Simulation summary

## rutile GeO2, under 8 GPa
PET-OMAD-S (machine-learned potential) results
atomic volume: 9 Å³/atom
measured: GeO2 (P42/mnm) at ambient pressure: volume = 9.26 Å³/atom (diffraction)

## GaN, uniaxial strain ∥ [0001]: -3%
PET-OMat-S (machine-learned potential) results
atomic volume: 12 Å³/atom
measured: unstrained GaN (P63mc): volume = 11.52 Å³/atom (diffraction)

## AlCo2Ag (P4/mmm)
DFT-LDA results
magnetization M: 0.5 Bohr magnetons per atom

## AlB2-type NbB2 (P6/mmm), at 4 GPa
DFT (PBEsol) results
remark: without LO-TO splitting
highest Γ-point phonon frequency: 833 cm⁻¹

## Pt2Si (I4/mmm), at 3 GPa
DFT (PBEsol) results
density of states within about 0.2 eV of the Fermi energy: 0.247 states/eV per atom
⟨v_F⟩: 10.47 10⁵ m/s
direction-averaged ω_p: 7.262 eV
unscreened plasma energy in the basal plane: 6.058 eV
intraband plasma energy for polarisation parallel to the c axis: 9.209 eV
direction-averaged ρλ: 10.85 10⁻¹⁶ Ω m²

## Zn2SSe (P3m1), +1.6% biaxial strain in the (0001) plane
DFT (PBEsol) results
c33: 127.3 GPa
c44: 25.97 GPa
E_strained − E_unstrained: 3.739 meV/atom
half-trace of the in-plane stress tensor (compression negative): 2.153 GPa
ν (Hill average): 0.299
longitudinal sound velocity v_l (polycrystalline): 4.712 km/s

## antifluorite Rb2S, under 2 GPa
DFT (PBEsol) results
bulk modulus B: 26 GPa

## TiP-type ZrAs, +1% equibiaxial strain in (0001)
DFT-LDA results
density of states within about 0.2 eV of the Fermi energy: 0.321 states/eV per atom

## LiF, under 3 GPa
DFT (PBEsol) results
calculated band gap: 9.3 eV
measured: LiF (Fm-3m) at ambient pressure: band gap = 13.6 eV (direct)

## CuAl3 (I4/mmm)
r2SCAN meta-GGA results
300 K lattice-scattering resistivity in the basal plane: 4.268 μΩ cm
phonon contribution to the c-axis resistivity at 300 K: 4.850 μΩ cm
electron-phonon coupling constant λ: 0.419
mean free path l_e of conduction electrons at 300 K: 14.46 nm

## Ta2NbC3 (I4/mmm)
DFT (PBE) results
density of states within about 0.2 eV of the Fermi energy: 0.287 states/eV per atom

## magnesite (MgCO3) (R-3c)
HSE06@PBE results
calculated smallest valence-to-conduction band gap at the same k-point: 7.672 eV

## Cs2PtI6 (Fm-3m)
PET-MAD-S 1.6 (machine-learned potential) results
VRH shear modulus G: 5.86 GPa
aggregate Young's modulus Y (VRH): 14.52 GPa
c11: 14.83 GPa
c12: 6.54 GPa
c44: 7.38 GPa
ν (Hill average): 0.240

## LiPN2 (I-42d), under 20 GPa
PBE0@PBE results
calculated smallest valence-to-conduction band gap at the same k-point: 6.333 eV

## LaSF (P4/nmm), +1.5% biaxial strain in the (001) plane
DFT (PBEsol) results
a: 4.061 Å
unit-cell edge length c: 6.790 Å
density ρ: 5.633 g/cm³
mean nearest-neighbour (NN) spacing: 2.665 Å
smallest first-neighbour distance of fluorine: 2.562 Å
longest F–X distance (X = first-shell neighbor): 3.112 Å
measured: unstrained LaSF (PbClF type, P4/nmm): a = 4.02, c = 6.99 Å; unstrained LaSF (tetragonal PbFCl type, P4/nmm): density = 5.581 g/cm³ (X-ray density)

## KLaS2 (R-3m), +4.5% equibiaxial strain in (0001)
PET-OMAD-S (machine-learned potential) results
remark: without LO-TO splitting
highest Γ-point phonon frequency: 190 cm⁻¹